DFT results

## Pt₄Ni₃Fe₂ (Fmm2, no. 42)
PBEsol results
heat of formation: -0.15 eV/atom

## Ag₃ICl₂Br₆ (C2/m, no. 12)
HSE06 results
heat of formation: -0.26 eV/atom

## Bi₆AuPd (R3̄, no. 148)
PET-OMAD-S (machine-learned potential) results
heat of formation: -0.07 eV/atom

## SnNbTaO₆ (C2, no. 5)
HSE06 results
heat of formation: -2.51 eV/atom

## BiSb₆As (R3m, no. 160)
SCAN results
heat of formation: 0.03 eV/atom

## Pd₂SrSb (Pnma, no. 62)
r2SCAN+SOC results
remark: doubtful: it includes the strain energy of another functional's geometry
heat of formation: -0.84 eV/atom

## SnMgYb (P6̄2m, no. 189)
PBEsol results
heat of formation: -0.58 eV/atom

## Al₄GaIr (I4₁/amd, no. 141)
HSE06 results
remark: doubtful: it includes the strain energy of another functional's geometry
heat of formation: -0.50 eV/atom

## NiSc (Pm3̄m, no. 221)
LDA results
heat of formation: -0.53 eV/atom
experiment: formation enthalpy -89.3 kJ/mol (give or take 0.024, by direct synthesis calorimetry)

## V₂PtTe₆ (C2/m, no. 12), 2D form, 1 layer
r2SCAN+D3(BJ)-ATM results
remark: doubtful: it includes the strain energy of another functional's geometry
heat of formation: -0.34 eV/atom

## dimagnesium tricarbide (Mg₂C₃) (C2/m, no. 12)
LDA results
remark: doubtful: it includes the strain energy of another functional's geometry
heat of formation: 0.19 eV/atom
experiment: Mg2C3 (hexagonal): formation enthalpy 79.5 kJ/mol (298.15 K)

## Sn4Bi2P (R-3m)
PBEsol results
heat of formation: 0.02 eV/atom

## aluminum orthoniobate (AlNbO₄) (I4₁md, no. 109)
LDA results
remark: doubtful: it includes the strain energy of another functional's geometry
heat of formation: -3.10 eV/atom

## Bi₂In₈Au (C2/m, no. 12)
PBEsol results
heat of formation: -0.01 eV/atom

## Hf₃Ba₃AsP₅ (Cm, no. 8)
LDA results
remark: doubtful: it includes the strain energy of another functional's geometry
heat of formation: -1.14 eV/atom

## BaCaLaN2 (P2/m)
PET-OMat-S (machine-learned potential) results
remark: doubtful: it includes the strain energy of another functional's geometry
heat of formation: -0.89 eV/atom

## Pt₈Hf (I4/mmm, no. 139)
vdW-DF2 results
remark: doubtful: it includes the strain energy of another functional's geometry
heat of formation: -0.37 eV/atom

## KIBr (C2/m, no. 12)
HSE06 results
remark: doubtful: it includes the strain energy of another functional's geometry
heat of formation: -1.27 eV/atom

## Ta₄SrO₁₁ (P6₃22, no. 182)
LDA results
remark: doubtful: it includes the strain energy of another functional's geometry
heat of formation: -3.35 eV/atom

## PdNi3B2 (Fmm2)
PBEsol results
heat of formation: -0.24 eV/atom

## RhMo (P4/mmm, no. 123)
HSE06 results
remark: doubtful: it includes the strain energy of another functional's geometry
heat of formation: -0.23 eV/atom

## GaRuNi₃Y₄ (Cm, no. 8)
MACE-MPA-0 (machine-learned potential) results
heat of formation: -0.49 eV/atom

## cobalt(II) pyrovanadate (Co₂V₂O₇) (C2/m, no. 12)
r2SCAN+rVV10 results
remark: doubtful: it includes the strain energy of another functional's geometry
heat of formation: -2.06 eV/atom

## In₅Hf₂ (P4/mbm, no. 127)
r2SCAN+SOC results
heat of formation: -0.25 eV/atom

## NpNaCO₅ (Pmn2₁, no. 31)
PBEsol results
heat of formation: -2.20 eV/atom
experiment: formation enthalpy -1886 kJ/mol (298.15 K, solution calorimetry in 1.00 M HCl)

## MgScIr4Ga2 (P4/mmm)
LDA results
heat of formation: -0.67 eV/atom

## FeNbS₅ (P2₁/m, no. 11), 2D form, 1 layer
r2SCAN+rVV10 results
heat of formation: -0.74 eV/atom

## YKSiSe₂S₂ (P2₁, no. 4)
PBEsol results
heat of formation: -1.34 eV/atom

## SrMgZnCuSi2 (C2/m)
GAM results
remark: doubtful: it includes the strain energy of another functional's geometry
heat of formation: 0.03 eV/atom

## FeNi₃ (P6₃/mmc, no. 194)
r2SCAN results
heat of formation: -0.11 eV/atom

## Ir₃CoRh₄Mn₄Si₄ (P4̄3m, no. 215)
r2SCAN+rVV10 results
remark: doubtful: it includes the strain energy of another functional's geometry
heat of formation: -0.66 eV/atom

## Zn₂PdBa (Cmcm, no. 63)
HSE06 results
remark: doubtful: it includes the strain energy of another functional's geometry
heat of formation: -0.51 eV/atom